Computed values

| crystal | symmetry | system | functional | remark | result | expt. |
|---|---|---|---|---|---|---|
| PbMoF6 | P312 | - | DFT (LDA) | - | largest spin moment on one atom 1.580 μB; energy relative to the R-3m structure 51.06 meV/atom | - |
| Ag3Pd4Ta2 | C2/m | - | PET-OMat-S (machine-learned potential) | - | shear modulus (Hill average) 61.00 GPa; Young's modulus (Hill average) 163.2 GPa; Poisson's ratio (Hill average) 0.337; longitudinal speed of sound in a polycrystal 4.436 km/s; transverse speed of sound in a polycrystal 2.198 km/s; elastic Debye temperature 290.1 K | - |
| Y4LuP5 | I4/m | +2% biaxial strain in the (001) plane | PET-OMat-S (machine-learned potential) | - | volume 23.3 Å³ per atom | - |
| ZrCo6Si4 | P-6m2 | - | GFN1-xTB (tight binding) | without LO-TO splitting | highest zone-center phonon frequency 487 cm⁻¹ | - |
| Ba3GeAlSn2 | Imm2 | -3% uniaxial strain along [100] | DFT (r2SCAN) | - | lattice constant a 4.443 Å; lattice constant b 5.277 Å; lattice constant c 20.58 Å; density 5.155 g/cm³; mean distance to the nearest neighbour 3.030 Å; shortest distance from Al to its first shell of neighbours 2.502 Å | - |
| Al3Co2Fe | I4/mmm | I4/mmm ordering, 56% unlike pairs | DFT (r2SCAN) | - | volume 11.3 Å³ per atom | - |
| Rh7Zn | Fm-3m | - | HSE12 | - | volume 13.4 Å³ per atom | - |
| Si3As4 | P-43m | - | GLLB-SC | - | calculated band gap 0.91 eV | - |
| tetragonal U3Si | - | - | DFT (r2SCAN) | - | volume 18.9 Å³ per atom | volume = 19.77 Å³/atom (diffraction) |
| ZrCu | R-3m | - | DFT (r2SCAN) | doubtful: it includes the strain energy of another functional's geometry | energy relative to the Cm structure 356.9 meV/atom | - |
| ZnCd2PbSe4 | Pm | - | hybrid DFT (HSE06) | doubtful: it includes the strain energy of another functional's geometry | formation energy -0.66 eV per atom | - |
| BiAgSr2 | P4/mmm | relaxed from P4/mmm polymorph 1 | DFT (r2SCAN) | - | lattice constant a 4.040 Å; lattice constant c 8.001 Å; density 6.257 g/cm³; mean distance to the nearest neighbour 3.479 Å; shortest distance from Bi to another atom 3.504 Å | - |
| Ga2PSb | P3m1 | P3m1 order with 38% unlike pairs | DFT (r2SCAN) | - | formation energy -0.28 eV per atom | - |
| C8H4N2Se2 | P21/c | at 1 GPa | MN12-SX | - | calculated band gap 3.62 eV | - |
| TaTe2 | Pa-3 | - | LDA (VWN) | doubtful: it includes the strain energy of another functional's geometry | energy relative to the P63/mmc structure 389.1 meV/atom | - |
| Al2Pu | P6/mmm | - | DFT-PBEsol | not the ground state; doubtful | density of states within about 0.2 eV of the Fermi level 1.576 states/eV per atom | - |